{"compound": "Ru9Sb8Zn7", "space_group": "No. 225", "method": "DFT-r2SCAN", "atomic volume [A^3/atom]": 17.6, "experiment": "volume 17.58 Å³/atom (293 K, diffraction)"}